r²SCAN predicts that the (01-12) surface of Fe3Ge2 (R-3m) has a surface energy σ of 1.45 J/m2. r²SCAN predicts that a (110)-oriented intermetallic RuRh8 surface (I4/mmm) has a surface energy σ of 2.58 J/m2. r2SCAN+rVV10 predicts that a (12-1)-oriented TlSb3S5 surface (P2_1/c) has a surface energy σ of 0.30 J/m2. As measured, ScN (Fm-3m) has a bulk modulus of 221 GPa (powder, synchrotron XRD in a diamond anvil cell to 53.9 GPa). r2SCAN, Reuss's bound at 300 K gives rock-salt ScN (Fm-3m) a Reuss bulk modulus K_R at 300 K (r2SCAN) of 205.2 GPa. r²SCAN predicts that the silver zinc indium sulfide Ag2ZnIn2S5 (Cm) has a phonon thermal conductivity κ_ph in the direction where it is highest, from the Boltzmann equation with r2SCAN at 300 K of 1.94 W m-1 K-1. BSE on r2SCAN predicts that the lanthanum tungsten nitride LaWN3 (R3c) has a N K-edge linear dichroism of 1.23 Mb and a BSE core-exciton binding energy of the first N K-edge peak of 0.0 eV. r2SCAN+U gives the lithium vanadium oxide Li3V5O10 (P-1) a largest site-resolved magnetic moment of 1.48 μB, a net magnetization of 0.00 T and an energetic preference for ferromagnetism over the lowest-lying alternative ordering of -17 meV per magnetic atom. HSE06, without spin-orbit coupling gives the dysprosium aluminum sulfide Dy9Al5S21 (R3) (wavelength: 270, thickness: 2000, diameter: 80, bias: 5, gap: HSE06, bands: semilocal) (remark: 4f levels left out) a calculated photodiode band gap of 3.31 eV. r²SCAN predicts that the (30-1) facet of lanthanum holmium sulfide LaHo3S6 (P2_1/m) has a surface energy σ of 0.62 J/m2. HSE06 gives Ba2InO3I (P4/nmm) a calculated minimum direct band gap of 2.92 eV. r²SCAN gives intermetallic CuAg8 (I4/mmm) a volume per atom of 16.6 Å³ per atom. Boltzmann equation in r2SCAN, with S's mass set to 16 gives the yttrium aluminum sulfide Y3AlS6 (Cmc2_1) (temperature: 300, mass of: S, mass: 16.0) an average lattice thermal conductivity at 300 K (BTE, r2SCAN) with the atomic mass of one element changed of 4.59 W m-1 K-1, a largest principal value of the r2SCAN BTE lattice thermal conductivity tensor at 300 K with the mass of one element artificially altered of 5.22 W m-1 K-1, a lowest directional κ_L at 300 K (r2SCAN, phonon BTE, mass of one element altered) of 3.48 W m-1 K-1, a κ_L,max/κ_L,min at 300 K (r²SCAN, BTE, mass of one element modified) of 1.50, an orientationally averaged lattice thermal conductivity κ_l at 300 K with monoisotopic elements and mass substitution on one species (Peierls–Boltzmann equation, r2SCAN) of 4.60 W m-1 K-1 and an average frequency-normalised phonon broadening at 300 K from Boltzmann transport in r2SCAN with a modified mass for one element of 1.63 %. r2SCAN with independent particles and G0W0's gap, at 589 nm gives chalcopyrite MgSiP2 (I-42d) (gap: G0W0, wavelength: 589, thickness: 500) a sub-direct-gap refractive index n(589 nm) of 2.884 and a refractive-index anisotropy Δn at 589 nm (when below the direct energy gap) of 0.033. r2SCAN+rVV10 gives AgCd2GaTe4 (Cm) a volume per atom of 32.4 Å³ per atom. G0W0@r2SCAN (with r2SCAN's spin-orbit coupling added) predicts that the cadmium tin niobium oxide CdSn3Nb2O9 (Cm) has a calculated minimum direct band gap (G0W0+SOC) of 3.82 eV and a calculated energy difference between the lowest direct and fundamental quasiparticle gaps (G₀W₀ including spin–orbit coupling) of 0.30 eV. r²SCAN predicts that the chromium ruthenium phosphide CrRuP (Pnma) has a shear modulus of 111 GPa and a modulus of elasticity of 279 GPa.